First-principles data

HISS run on Hf₂NbSi (P4/mmm, tetragonal), on the lattice of Hf2NbGa finished: calculated band gap = 0.00 eV
DFT-r2SCAN run on zirconium germanate (ZrGeO₄) (Cmmm, orthorhombic), -1.5% biaxial strain in the (001) plane (remark: without LO-TO splitting) finished: highest zone-center phonon = 835 cm-1 [measured: unstrained ZrGeO4 (I41/a): highest zone-centre phonon 802 cm⁻¹ (powder, Raman spectroscopy)]
DFT-PBEsol run on 33R-SiC (R3m), +1.5% biaxial strain in the (0001) plane finished: energy relative to the unstrained cell = 8.375 meV/atom, mean in-plane stress, positive in tension = 8.409 GPa
r2SCAN+D3(BJ) run on GaPSe₄ (P4̄2c, tetragonal), at 1.5 GPa (remark: without LO-TO splitting) finished: highest zone-center phonon = 453 cm-1
DFT-PBEsol run on Ni₂AuIn (P4/mmm, tetragonal) finished: resistivity times mean free path, ρλ (along c) = 16.83 10⁻¹⁶ Ω m², Poisson's ratio (Hill average) = 0.326, longitudinal speed of sound in a polycrystal = 4.547 km/s, transverse speed of sound in a polycrystal = 2.312 km/s, elastic Debye temperature = 319.0 K
PBEsol+D3(BJ) run on ordered Cd₀.₈Zn₀.₂Se₀.₂Te₀.₈ (I4̄m2, tetragonal), -2.25% biaxial strain in the (001) plane finished: energy relative to the unstrained cell = 4.709 meV/atom, mean in-plane stress, positive in tension = -1.054 GPa
HISS run on anti-CdI2-type Ti2O (P-3m1) finished: volume = 11.8 Å³/atom
DFT-HSE06 run on La₃Te₂S (P3̄m1, trigonal), at 4 GPa finished: volume = 29.0 Å³/atom
HISS run on ZnPbBi₂ (I4̄2d, tetragonal) (remark: without LO-TO splitting) finished: highest zone-center phonon = 171 cm-1
HSE12s run on Ti₂HfBi (P4/mmm, tetragonal) finished: volume = 19.9 Å³/atom
DSH run on TeSe3O8 (Ama2) finished: calculated smallest direct gap = 6.075 eV
PET-MAD-S 1.6 (machine-learned potential) run on HfW2N2 (Immm) finished: shear modulus (Hill average) = 115.5 GPa, Young's modulus (Hill average) = 306.6 GPa, Poisson's ratio (Hill average) = 0.327, longitudinal speed of sound in a polycrystal = 5.321 km/s, transverse speed of sound in a polycrystal = 2.697 km/s, elastic Debye temperature = 393.0 K
DFT-HSE06 run on BaGa (R3̄m, rhombohedral), +3% uniaxial strain along [11-20] finished: calculated band gap = 0.00 eV
DFT-PBEsol run on AuZn (Pnma) finished: density = 13.44 g/cm³, mean distance to the nearest neighbour = 2.617 Å, lattice constant a = 6.025 Å, lattice constant b = 3.138 Å, lattice constant c = 6.857 Å, mean distance from the Zn site to its 8 nearest neighbours = 2.647 Å
WC run on Sr₂BeAs₂ (Cmc2₁, orthorhombic) (remark: doubtful: it includes the strain energy of another functional's geometry) finished: formation energy = -0.90 eV/atom
PET-OMat-S (machine-learned potential) run on Cd₇S₄Te₃ (R3m, rhombohedral) finished: shear modulus (Hill average) = 15.07 GPa, Young's modulus (Hill average) = 40.42 GPa, elastic constant C11 = 65.72 GPa, elastic constant C12 = 30.69 GPa, elastic constant C13 = 29.02 GPa, elastic constant C33 = 73.75 GPa
DFT-PBEsol run on ordered Mg₀.₅Hg₀.₂₅Zn₀.₂₅Se (R3m, rhombohedral) finished: hole mass (harmonic mean over directions) = 0.218 m_e, shear modulus (Hill average) = 16.18 GPa, Young's modulus (Hill average) = 43.93 GPa, elastic constant C11 = 77.67 GPa, elastic constant C12 = 39.75 GPa
DFT-r2SCAN run on CaZrN₂ (R3̄m, rhombohedral), at 4.5 GPa (remark: without LO-TO splitting) finished: highest zone-center phonon = 631 cm-1
DFT-r2SCAN run on Li₄ZrS₄ (I4̄2m, tetragonal) finished: lowest optical phonon at the zone centre (negative if imaginary) = 119.1 cm⁻¹
DFT-PBEsol run on MgWS₄ (P2/c, monoclinic) (remark: without LO-TO splitting) finished: highest zone-center phonon = 448 cm-1
HSE12 run on Sr₂PdAuN (P4/mmm, tetragonal) (remark: without LO-TO splitting) finished: highest zone-center phonon = 614 cm-1
MEAM (force field) run on TiNi₅ (Cmmm, orthorhombic), -3% uniaxial strain along [001], other dimensions held finished: energy relative to the unstrained cell = 8.999 meV/atom, uniaxial stress, positive in tension = -8.473 GPa
DFT (LDA) run on ordered Nb₀.₂₅Ta₀.₇₅ (P4/mmm, tetragonal) finished: lowest optical phonon at the zone centre (negative if imaginary) = 103.2 cm⁻¹
DFT-r2SCAN run on Sn5SSe3Te (R3m) finished: volume = 28.2 Å³/atom
HSE06+D3 run on stibnite antimony trisulfide (Pnma, orthorhombic), +2% uniaxial strain along [001], other dimensions held finished: lowest optical phonon at the zone centre (negative if imaginary) = 16.73 cm⁻¹
rVV10 run on HfTi₂S₆ (P3̄1m, trigonal) finished: formation energy = -1.52 eV/atom
WC run on KN3 (R-3m) finished: electron effective mass = 1.24 m_e
DFT-HSE06 run on Ti₂Pt (I4/mmm, tetragonal) finished: lowest optical phonon at the zone centre (negative if imaginary) = 146.1 cm⁻¹
optB88-vdW run on rhodium (Rh) (P6₃/mmc, hexagonal) finished: calculated band gap = 0.00 eV [measured: Rh (Fm-3m): band gap 0 eV (a metal, no gap)]
DFT (LDA) run on Ba₂NiTeO₆ (Fm3̄m, cubic) (remark: not the ground state; doubtful: it includes the strain energy of another functional's geometry) finished: formation energy = -2.17 eV/atom
DFT (LDA) run on Ta₂Ru₂PtCo₃ (C2/m, monoclinic) finished: density of states within about 0.2 eV of the Fermi level = 0.970 states/eV per atom
PET-OMat-S (machine-learned potential) run on Pt₄Cu (I4/mmm, tetragonal) (remark: without LO-TO splitting) finished: highest zone-center phonon = 215 cm-1